| formula | symmetry | case | observed | functional | calculated band gap [eV] |
|---|---|---|---|---|---|
| SbS₂ | C2/m | -1.5% (001) biaxial strain | - | rev-vdW-DF2 | 0.94 |
| ordered In₀.₂Al₀.₈As₀.₈Sb₀.₂ | I4̄m2 | P = 8 GPa | - | HSE06 | 1.69 |
| zinc-blende beryllium telluride | - | under +4.5% shear between [110] and [001] | unstrained BeTe (F-43m): band gap 2.8 eV (indirect) | LDA | 1.53 |
| Ni₈B₃C | P422 | +2.4% biaxial strain in (110), no Poisson relaxation | - | HSE06 | 0.00 |
| zircon-type gadolinium orthovanadate | - | ε = +1.5% along [110], all other strain components zero | - | HSE06 | 4.43 |
| C₁₂H₁₆Cl₂AuN₄O₂ | P1̄ | P = 4 GPa | - | r2SCAN+D3(BJ) | 0.00 |
| Ca₂LaInS₄ | Imma | Imma configuration, 62% heteroatomic pairs | - | r2SCANh | 0.53 |
| Ba₄SbTe₂I | Fmmm | - | - | r²SCAN | 0.92 |
| ordered Zr₀.₅Ti₀.₅O₂ | P2/c | -3% biaxial strain in (010), no Poisson relaxation | unstrained Zr0.5Ti0.5O2 (alloy, Pbcn): band gap 3.65 eV (diffuse reflectance at room temperature) | PBEsol | 3.08 |
| bismuth orthoniobate | C2/c | -1.5% (010) biaxial strain | unstrained BiNbO4 (phase not stated): band gap 2.6 eV | HSE06 | 3.70 |
| Hg3SSe2 | P3m1 | -1% uniaxial strain along [0001] | - | HSE06 | 0.00 |
| Mn3Cr5 | Im-3m | - | - | PBEsol | 0.00 |